According to PBE+D3, I_{Se} (site 3 of 3) in Ga2In2Se3Te (P3m1) (1 in 12) (remark: doubtful: it includes the strain energy of another functional's geometry) has a substitution energy of 0.75 eV.
According to DFT (PBEsol), the (001) zinc tungsten oxide surface (P2/c) (12.3 Å film) has an electron affinity of 4.95 eV.
According to LAK, VLi3S4 (P-43m) has a volume of 25.8 Å³/atom.
At the DFT (PBE) level, AlGaIn2Sb4 (Pm) shows a theoretical gap between filled and empty levels of 0.000 eV.
According to PBE+D3(BJ), a 2D sheet of ReWS2Te2 (Pm) (1 layer) has a density of states within about 0.2 eV of the Fermi level of 0.406 states/eV per atom.
According to WC, the (010) Ni3Pd2Co surface (Amm2) (5.6 Å film) has a theoretical band gap of 0.00 eV.
At the DFT (PBEsol) level, O_{N} (next to 1 Hf, 1 Nb and 4 Zr) in NbZr3Hf2N6 (P2/m) (1 in 12) shows a density of states within about 0.4 eV of the Fermi level of 0.327 states/eV per atom.
According to SevenNet-0 (machine-learned potential), V_{N}^× (site 3 of 3) in TaTi2N3 (P-3m1) (48-atom cell, from the pure elements) has a defect formation energy of 1.86 eV.
At the PBE+D3(BJ) level, a 2D sheet of BiSb3Se2Te4 (Pm) (1 layer) shows an electron affinity of 4.29 eV.
At the DFT (PBE) level, a neutral Al-on-Ga antisite in Sc2AlGaN4 (P4/mmm) (32-atom cell) shows a mean outward shift of the defect site's first shell of neighbours of -0.059 Å and a largest shift of a host atom of 0.067 Å.
At the r2SCAN+rVV10 level, a 2D sheet of PtSnS4 (P2/m) (1 layer) (remark: doubtful: it includes the strain energy of another functional's geometry) shows an energy of formation of -0.49 eV/atom.
According to vdW-DF-cx, the (100) Al4CuIr surface (I422) (6.1 Å film) (remark: doubtful: it includes the strain energy of another functional's geometry) has a surface energy of 1.89 J/m2.
At the r2SCAN meta-GGA level, the (11-20) CdHgSTe surface (P3m1) (4.4 Å film) shows a mean distance to the nearest neighbour of 2.538 Å, a distance between the film's outermost nuclei of 3.106 Å and a shortest distance between two atoms of 2.461 Å.
According to PW91, N_{C}^× in Hf3CN2 (I4/mmm) (30-atom cell, from the pure elements) (remark: doubtful: it includes the strain energy of another functional's geometry) has a defect formation energy of -1.37 eV.
According to DFT-LDA, a sheet of Nb2S3Te (Pmn21) (4 layers) (remark: doubtful) has a work function of 5.95 eV.
At the DFT-LDA level, PdCo2Si6 (P-3m1) shows a density of states within about 0.2 eV of the Fermi level of 0.262 states/eV per atom.
At the PBE+D3(BJ) level, a 2D sheet of MoWSe4 (C2/m) (2 layers) shows an electron affinity of 3.84 eV.
At the DFT (PBE) level, the (100) Au4N3F3 surface (C2) (17.9 Å film) shows an electron affinity of 5.83 eV.
According to DFT-LDA, a 2D sheet of niobium(IV) sulfide (R-3m) (4 layers) has a cleavage energy of 0.25 J/m2.
At the DFT (PBE) level, TiZr2HfS6O2 (C2) (remark: doubtful: it includes the strain energy of another functional's geometry) shows an energy of formation of -1.68 eV/atom.
According to MACE-MPA-0 (machine-learned potential), the (001) surface of rock-salt HfN (Fm-3m) (6.8 Å film) has a surface energy of 1.43 J/m2.
According to DFT (PBE), a neutral In-on-P antisite (site 2 of 4) in InGa4P4Sb (Cm) (30-atom cell) (remark: doubtful) has a net spin moment of the cell of 0.136 μB and a largest spin moment on one atom of 0.012 μB.
As measured, ZrTiO4 (alloy, Pbcn) has a band gap of 3.65 eV (diffuse reflectance at room temperature). At the DFT (PBE) level, zirconium titanate (P21212) shows a theoretical band gap of 2.66 eV.
At the vdW-DF-C09 level, Hf_{Ti} (site 3 of 3) in Ru6NbTi5 (I4/mmm) (10% Hf) shows a density of states within about 0.4 eV of the Fermi level of 0.590 states/eV per atom.
As measured, bulk PtS (P42/mmc) has an optical gap of 0.8 eV (298 K). At the PBE0@PBE level, the (101) tetragonal platinous sulfide surface (18.3 Å film) shows a theoretical band gap of 2.10 eV.
At the r2SCAN meta-GGA level, Ba substituting for Cs in CsMn2P2 (I4/mmm) (1 in 5) (remark: doubtful: it includes the strain energy of another functional's geometry) shows a substitution energy of -0.79 eV.
At the DFT-LDA level, ZrHf3S8 (P-3m1) shows a theoretical widest gap near the Fermi level of 0.751 eV and a theoretical gap between filled and empty levels of 0.751 eV.
At the DFT (PBE) level, the (0001) surface of Ni3Sn (P63/mmc) (4.2 Å film) (remark: doubtful: it includes the strain energy of another functional's geometry) shows a surface energy of 1.26 J/m2.
At the MS2 level, the (010) surface of InGa3P4 (Cm) (9.8 Å film) shows an ionization energy of 5.52 eV.
According to RPBE, a neutral Na-on-Sb antisite (site 2 of 2) in NaSb (P21/c) (32-atom cell, Sb-rich) (remark: doubtful: it includes the strain energy of another functional's geometry) has a defect formation energy of 1.20 eV.
According to DFT (PBEsol), V_{Si}^× (14-fold site) in TiHfSi4 (F222) (36-atom cell) has a density of states within about 0.4 eV of the Fermi level of 0.415 states/eV per atom.
At the DFT (PBEsol) level, V_{Ge}^× (site 2 of 5) in Si2Ge5C (P3m1) (32-atom cell, from the pure elements) shows a defect formation energy of 1.48 eV.